When ottemannite Sn₂S₃ is calculated with r²SCAN+rVV10, corrected for spin-orbit coupling, the enthalpy of formation is -0.52 eV/atom. Experiment gives it a formation enthalpy of -254 kJ/mol (at 298 K, by Knudsen effusion). We ran PBE on Cs₂In₂(Te₄O₁₀)(TeO₃)₂ (P-1) and found that its enthalpy of formation is -1.27 eV/atom.